First-principles data

- CuZnO2 (space group P3m1), -1% uniaxial strain along [1-100]: PET-OMat-S (machine-learned potential) mean atomic volume 12.0 Å³/atom
- Zr6MoCu (space group Pmmm): r2SCAN+SOC mean atomic volume 20.6 Å³/atom
- cubic potassium manganese trichloride, -3% biaxial strain in the (111) plane: r2SCAN+rVV10 maximum site-projected spin moment 4.428 μ_B, strain energy 9.818 meV atom⁻¹, ⟨σ∥⟩ (tension positive) -2.225 GPa; vs experiment: unstrained KMnCl3 (orthorhombic, Pnma): ordered moment = 3.78 μB (for Mn, 1.4 K)
- Cr4Cu2CN (space group Pmm2), +1.5% uniaxial strain along [001], other dimensions held: DFT (PBEsol) (remark: doubtful) density of states N(E) averaged over approximately EF ± 0.2 eV 0.750 states/eV per atom, spin polarisation near the Fermi level -1.32 %, maximum site-projected spin moment 0.887 μ_B, strain energy 2.858 meV atom⁻¹, uniaxial stress σ (positive in tension) 5.568 GPa
- ZrPt6Ag (space group P4/mmm): HSE06 hybrid DFT (remark: doubtful: it includes the strain energy of another functional's geometry) E_form -0.65 eV per atom
- SnGeSe2 (space group Pmn2_1): TPSS (remark: doubtful: it includes the strain energy of another functional's geometry) energy per atom referenced to the P21/c atomic arrangement 1.949 meV atom⁻¹
- germanium(IV) sulfide (GeS2) (space group I-42d), -1% biaxial strain in the (100) plane: r2SCAN meta-GGA mean atomic volume 23.9 Å³/atom; vs experiment: unstrained GeS2 (I-42d): volume = 22.88 Å³/atom (diffraction)
- Ga2AlAs3 (space group C222): GAM longitudinal acoustic velocity (polycrystalline average) 4.982 km/s, polycrystalline transverse sound velocity 3.033 km/s, Debye temperature from elastic wave velocities 343.4 K